First-principles data

- monoclinic Nb<sub>2</sub>PSe<sub>2</sub> (P2<sub>1</sub>/m, #11): r2SCAN (remark: the magnetic order is undecided) magnetic moment per atom 0.0 μB/atom
- hexagonal WRu<sub>7</sub> (P-6m2, #187): r2SCAN rigidity modulus 198 GPa, Young modulus 496 GPa
- orthorhombic ScNi<sub>3</sub> (Cmcm, #63): r2SCAN maximum atomic magnetic moment μ<sub>max</sub> 0.57 Bohr magnetons, saturation magnetisation μ_0M_s 0.15 T, magnitude of the spin polarisation P at the Fermi energy 32 %, energy change from FM to the most stable non-FM ordering 18 meV per magnetic atom
- hexagonal Sc<sub>2</sub>CS (P6<sub>3</sub>/mmc, #194): r2SCAN magnetic moment per atom 0.0 μB/atom
- monoclinic CdBe<sub>3</sub>S<sub>4</sub> (P2<sub>1</sub>, #4), (1 0 -1) face: r²SCAN+rVV10 surface energy σ 0.7 J/m2
- orthorhombic Ca<sub>8</sub>Cr<sub>7</sub>NbO<sub>32</sub> (I222, #23): r²SCAN+U incompressibility 79 GPa
- hexagonal HfNiAs (P-6m2, #187), no spin: r2SCAN volume per atom 16 Å3/atom
- chalcopyrite MgGeAs<sub>2</sub>: HSE06 calculated band gap 1.6 eV
- rhombohedral RbHoO<sub>2</sub> (R-3m, #166): r2SCAN incompressibility 91 GPa
- rhombohedral Ba<sub>3</sub>Si<sub>2</sub>Te<sub>6</sub> (R-3c, #167): HSE06 volume per atom 39 Å3/atom
- Sr2Ca3Cr2O7 (Immm): r2SCAN rigidity modulus 74 GPa, Young modulus 182 GPa
- tetragonal Nd<sub>2</sub>Pd<sub>2</sub>Pb (P4/mbm, #127), face: (0 0 1): a learned potential, on slabs that it relaxed and DFT didn't Wulff-averaged surface energy from slabs optimized by a machine learning interatomic potential without DFT relaxation 1.24 J/m2, fractional contribution of the dominant facet family to the Wulff surface area, using MLFF-relaxed rather than DFT-relaxed slabs 38 %, flatness of the equilibrium crystal shape from slabs relaxed with a machine-learning potential rather than DFT 1.06, equilibrium morphology elongation (slabs optimised with an ML potential, not with DFT) 1, Wulff shape sphericity (MLIP-relaxed slabs, no DFT relaxation) 0.96, proportion of the equilibrium habit covered by {001} faces, based on MLP-relaxed slabs without DFT re-relaxation 0.00 %
- monoclinic AuHf<sub>30</sub>SbC<sub>15</sub>TeBr<sub>28</sub> (Cm, #8), (0 0 1) face: the study of adsorption in HSE06 (starting from r²SCAN's structures) HSE06 adsorption energy of H -0.56 eV
- triclinic Ca<sub>2</sub>Hf<sub>3</sub>O<sub>8</sub> (P-1, #2): HSE06 calculated E<sub>g</sub> (direct) 5.61 eV, mass density 7.21 g/cm3
- tetragonal ScPt<sub>5</sub>Si (P4/mmm, #123): PBEsol rigidity modulus 97 GPa, Young modulus 254 GPa
- PtIn3 (Cmcm): r2SCAN magnetic moment per atom 0.0 μB/atom
- orthorhombic SnO<sub>2</sub> (Pbcn, #60): r²SCAN+rVV10 volume per atom 12 Å3/atom [experimental value: SnO2 (P42/mnm): volume 11.97 Å³/atom (diffraction)]
- orthorhombic Ag<sub>2</sub>CdSnTe<sub>2</sub>Se<sub>2</sub> (Fmm2, #42): r²SCAN+rVV10 mass density 5.89 g/cm3, E<sub>hull</sub> (compound itself excluded from the hull) 49 meV per atom, atomization energy per atom 2.98 eV/atom
- rhombohedral Ta<sub>3</sub>HgC<sub>2</sub>S<sub>2</sub> (R-3m, #166): r2SCAN magnetic moment per atom 0.0 μB/atom
- tetragonal V<sub>18</sub>PtSi<sub>18</sub>As<sub>17</sub> (P4mm, #99), (0 0 1) face, slab: large: RPBE H adsorption energy (RPBE) -0.09 eV, adsorption energy of OH calculated with the RPBE functional 0.40 eV, RPBE-calculated ΔE<sub>ads</sub>(H) − ΔE<sub>ads</sub>(OH) -0.49 eV
- monoclinic Na<sub>13</sub>Ta<sub>3</sub>W<sub>2</sub>Se<sub>20</sub> (Cc, #9), (1 0 -2) face: r²SCAN+rVV10 (remark: perhaps lowered by a distortion) surface energy σ 0.3 J/m2
- GaAsSe (P3m1): r2SCAN ΔH<sub>f</sub> -0.5 eV/atom
- trigonal Ba<sub>9</sub>V<sub>4</sub>Sb<sub>2</sub>O<sub>24</sub> (P-3m1, #164): r2SCAN ΔH<sub>f</sub> -2.9 eV/atom
- orthorhombic AlCrTi<sub>2</sub>Ta<sub>2</sub>O<sub>12</sub> (Cmmm, #65): HSE06 ΔH<sub>f</sub> -3.0 eV/atom